CdMgAl4O8 (F-43m, cubic)
functional: PBEsol
calculated band gap: 3.6 eV

Pb2Si3C5 (C2, monoclinic)
functional: PET-OMat-S (machine-learned potential)
remark: without LO-TO splitting
ω_max(Γ): 795 cm⁻¹

TiV2WO10 (Pmn21, orthorhombic)
functional: r²SCAN
remark: doubtful
reciprocal of the direction-averaged inverse hole effective mass: 2.194 m0

TiVCo4Sn2 (P4/mmm, tetragonal)
functional: WC
electronic density of states near the Fermi level (within about 0.4 eV): 0.873 states/eV per atom
degree of spin polarisation around EF: 8.37 %
maximum local spin moment: 0.987 μ_B

HfTiN2 (P-3m1), (10-10) surface, 7.9 Å film
functional: LDA
electronic density of states near the Fermi level (within about 0.2 eV): 0.403 states/eV per atom

W2S3Te (Pmn21), sheet, 1 layer
functional: PBE+D3(BJ)
mean nearest-neighbour distance: 2.459 Å
out-of-plane distance between the outermost atoms: 3.529 Å
unit cell dimension a: 3.246 Å
unit-cell edge length b: 5.578 Å

TiO2 (Pnma, orthorhombic)
functional: r²SCAN
atomic volume: 17 A^3/atom
measured: TiO2 (P42/mnm): volume = 10.40 Å³/atom (diffraction)

Al3InN4 (Cm, monoclinic), (010)-oriented surface, 4.8 Å slab
functional: r²SCAN
surface energy: 2.1 J/m²

BiSbTe3, freestanding sheet
functional: PBE
ionization potential: 5.2 eV

Li2ClF (P4/mmm, tetragonal), (110)-oriented surface, 11.8 Å slab
functional: AM05
calculated direct gap Eg,dir: 6.839 eV

InGa3P2As2 (Fmm2, orthorhombic)
functional: GFN1-xTB (tight binding)
Voigt–Reuss–Hill shear modulus: 31.58 GPa
isotropic Young's modulus in the Voigt–Reuss–Hill (VRH) scheme: 81.82 GPa
excess enthalpy over a mechanical mixture of P-4m2 In2PAs and P-4m2 Ga2PAs: -127.9 meV/atom
νH: 0.295
hardness (Vickers, empirical estimate): 4.769 GPa
longitudinal sound velocity vl (polycrystalline): 4.802 km s⁻¹

WSeTe (P-3m1, trigonal), freestanding sheet, 3-layer-thick film
functional: HSE06@PBE
remark: doubtful
ionization potential: 4.3 eV

CaIn2Si2 (P4mm, tetragonal)
functional: PBEsol
remark: doubtful
electronic density of states near the Fermi level (within about 0.4 eV): 0.188 states/eV per atom

PNbS4 (I-4, tetragonal)
functional: SevenNet-l3i5 (machine-learned potential)
atomic volume: 28 A^3/atom

Si2GeSn (P3m1, trigonal)
functional: PBEsol
formation energy: 0.1 eV per atom

Hg2Mg3S4Se (R3m, rhombohedral)
functional: PBEsol
unit cell dimension a: 4.116 Å
c: 49.87 Å
D_calc: 4.639 g/cc
mean nearest-neighbour distance: 2.493 Å
smallest interatomic separation: 2.445 Å